Calculated properties

Task: estimate the PBEsol result for cubic BAs (F-43m) (+1.6% uniaxial strain along [001]).
Answer: shear modulus (VRH average) 127.0 GPa, E_VRH 290.1 GPa, strain energy per atom 2.663 meV per atom, uniaxial stress (tension positive) 3.993 GPa and ν_VRH 0.141
Measurements on unstrained BAs (cubic, F-43m) find a Young's modulus of 388 GPa (single crystal) and a Poisson's ratio of 0.22. Measurements on unstrained BAs (zinc blende, F-43m) find a shear modulus of 128 GPa (single crystal, from measured elastic constants).

Task: estimate the PET-OMAD-S (machine-learned potential) result for w-BN (P63mc).
Answer: shear modulus (VRH average) 359.4 GPa, E_VRH 812.1 GPa, stiffness matrix element C11 879.0 GPa, stiffness matrix element C12 162.0 GPa, stiffness matrix element C13 50.46 GPa and stiffness matrix element C33 1007 GPa
Experimentally, BN (cubic, F-43m) has a shear modulus of 405 GPa (polycrystal, 298 K, binderless sintered, grain size 2-12 um). Experimentally, BN (phase not stated) has a Young's modulus of 83 GPa (ceramic, hot-pressed, 5% porosity).